At the DFT (LDA) level, cubic TaGe (F-43m) shows an atomic volume of 23.6 Å³ per atom.

At the SevenNet-l3i5 (machine-learned potential) level, tetragonal NiPt2Fe (P4/mmm) (at 4.5 GPa) shows an atomic volume of 13.5 Å³ per atom.

According to DFT-PBE, orthorhombic tungsten trioxide (Cmcm) (+1.2% uniaxial deformation along [001]) has an atomic volume of 14.4 Å³ per atom. As measured, unstrained WO3 (P21/c) has a volume of 13.22 Å³/atom (diffraction).

According to DFT-PBEsol, Li2TaNbO6 (R-3) (-1% uniaxial strain along [11-20]) has an atomic volume of 10.5 Å³ per atom.

At the DFT-PBEsol level, orthorhombic V2WNbO8 (Cmm2) (-1.2% biaxial strain parallel to (100)) shows an atomic volume of 10.4 Å³ per atom.

At the DFT-PBEsol level, monoclinic SnIn2CdSb4 (Cm) (+1.5% biaxial strain parallel to (001)) shows an atomic volume of 35.0 Å³ per atom.

At the MACE-MPA-0 (machine-learned potential) level, trigonal Al2GaNi2 (P3m1) shows an atomic volume of 13.9 Å³ per atom.

At the DFT-PBE level, antiperovskite Sc3InN (Pm-3m) (-1% biaxial strain in the (001) plane) shows an atomic volume of 17.6 Å³ per atom. In the lab, unstrained Sc3InN (Pm-3m) shows a volume of 17.60 Å³/atom (diffraction).

According to DFT-PBEsol, orthorhombic NiFe3B2 (Cmcm) (-2% biaxial strain parallel to (001)) has an atomic volume of 8.4 Å³ per atom.

At the DFT-PBEsol level, rhombohedral RuBiO3 (R3c) shows an atomic volume of 11.8 Å³ per atom.

According to DFT-PBEsol, Pb3SnSe4 (P4/mmm) has an atomic volume of 27.8 Å³ per atom.

According to DFT-PBE, hexagonal TiY2N2O2 (P-6m2) (at 2.5 GPa) has an atomic volume of 13.3 Å³ per atom.

At the WC level, tetragonal Cd3BN3 (P4/mmm) (-1% uniaxial deformation along [100]) shows an atomic volume of 13.3 Å³ per atom.

According to PBE+D3(BJ), monoclinic In3SbS2Se4 (Cm) has an atomic volume of 25.1 Å³ per atom.

According to DFT-PBEsol, SnC (Fm-3m) has an atomic volume of 13.3 Å³ per atom.

At the DFT-PBEsol level, tetragonal InRuLa2O6 (I4/m) shows an atomic volume of 12.9 Å³ per atom.